Compound; Space group; System; Method; Remark; Result
Bi1 Ca1 Pt1; #216; (110) surface; r2SCAN+rVV10; -; vacuum work function 3.62 eV
Ce1 Fe1 Ge2; #11; -; r2SCAN meta-GGA; -; computed band gap Eg 0.00 eV
cubic In₂Ge₂O₇; -; -; r2SCAN meta-GGA; -; total magnetic moment per atom 0.00 μB/atom
In3 K1 O12 Ta3 W1; #8; -; r2SCAN meta-GGA; -; V/N 14.8 Å3/atom
RbGa2Al5O2N6; I-4m2; -; r2SCAN+rVV10; -; V/N 11.5 Å3/atom
Sr2Bi2Se5; P-3m1; -; r2SCAN+rVV10; -; "density 6.13 g cm⁻³; energy above the convex hull of competing phases 35 meV/atom; energy of cohesion 3.76 eV per atom"
B2 Ir1 Rh1; #51; -; r2SCAN meta-GGA; -; *H₂O adsorption energy ΔE from r2SCAN -0.58 eV
Li3 Mo6 Na1 Se8; #1; -; r2SCAN meta-GGA; -; computed direct band gap 1.52 eV
Ca1 N1 Tl1; #129; -; r2SCAN meta-GGA; -; compression modulus 65 GPa
Li3 Pa1 Se4; #13; -; r2SCAN meta-GGA; -; V/N 22.2 Å3/atom
Al1 N1 Zr2; #59; neutral Va_N center; r2SCAN meta-GGA; -; vacancy-induced change in total magnetic moment 0.00 μ_B
Cs1 Sc1 Se2; #166; -; r2SCAN+rVV10; -; "density 4.85 g cm⁻³; energy above the convex hull of competing phases -28 meV/atom; energy of cohesion 4.46 eV per atom"
Ir1 O3 Sr1; #62; -; r2SCAN meta-GGA; -; "elastic shear modulus 33 GPa; elastic modulus (E) 87 GPa"
Cu1 Sb1 Sr3 Te2; #194; -; r2SCAN+rVV10; -; ΔEf -1.51 eV per atom
pyrochlore Ca₂Sb₂O₇; -; -; HSE06 hybrid DFT; without LO-TO splitting; highest optical phonon frequency at Γ 827 1/cm
Ba4 Cd4 Ge19; #217; -; HSE06 hybrid DFT; -; "computed direct band gap 0.45 eV; computed band-gap energy (incl. SOC) 0.39 eV"
O6 Rb2 Sr1 Xe1; #225; -; r2SCAN meta-GGA; -; compression modulus 76 GPa
Al2 Ge2 O7; #2; -; r2SCAN meta-GGA; -; ΔEf -2.47 eV per atom
Nd7 O24 Sc8 Th1; #6; -; r2SCAN meta-GGA; "4f moments left out; the magnetic order is undecided"; "maximum atomic magnetic moment μ_max 0.13 μ_B; magnetisation μ0M 0.02 T; abs((N_↑ − N_↓)/(N_↑ + N_↓)) at EF 46 %"
B1 O3 Y1; #167; -; an estimate of Ce³⁺'s light (PBEsol ΔSCF and a learned potential's force constants, scaled to measurement); -; estimated Ce³⁺ 5d–4f photoluminescence (PL) energy 3.58 eV
Ni2Pt7; P-31m; -; r2SCAN meta-GGA; -; "density 18.79 g cm⁻³; energy above the convex hull of competing phases -4 meV/atom; energy of cohesion 5.55 eV per atom; DOS at the Fermi level 0.65 per eV per atom"
Au2 Ca6 Cs2 Pb1 Sb3; #99; -; r2SCAN+rVV10; -; "elongation of the Wulff shape 1; flatness of the minimum-surface-energy crystal shape 3.26; area fraction of the dominant facet family in the Wulff shape 58 %; surface energy weighted by Wulff facet area fractions 0.35 J/m²; E_form (5 nm NP) -0.757 eV per atom; sphericity of the Wulff shape 0.74"
Hg1 Sc16 Se32 Sr7; #8; -; HSEsol; -; total magnetic moment per atom 0.00 μB/atom
F48 Mn16 Sr7 Zn1; #157; -; HSE06 hybrid DFT; the magnetic order is undecided; "maximum atomic magnetic moment μ_max 4.29 μ_B; magnetisation μ0M 0.42 T; E(lowest non-FM order) − E(FM) -1 meV per magnetic atom"
Cd13 S12 Te1; #148; -; r2SCAN meta-GGA; -; r2SCAN electronic dielectric constant 8.28
Ac1 F6 Ni1; #2; -; r2SCAN+U; -; "maximum atomic magnetic moment μ_max 0.92 μ_B; magnetisation μ0M 0.00 T; E(lowest non-FM order) − E(FM) -1 meV per magnetic atom"
KNbN2; P41212; interstitial He; LAK; -; change in total magnetic moment of the cell on adding one He atom 0.00 μ_B
La3 N1 Te3; #62; -; r2SCAN+rVV10; -; "elastic shear modulus 23 GPa; elastic modulus (E) 60 GPa"
Se8 Tb6 Th1; #12; -; r2SCAN meta-GGA; 4f moments left out; total magnetic moment per atom 0.00 μB/atom
N3 O1 Y1 Zr3; #221; (100) surface; r2SCAN meta-GGA; -; surface energy per unit area 1.34 J/m²
Cu1 Nb1 O40 Pb7 Ti15; #8; (100) surface; r2SCAN meta-GGA; may be polar; surface energy per unit area 0.47 J/m²
GeSe2; P-3m1; -; r2SCAN+rVV10; -; total magnetic moment per atom 0.00 μB/atom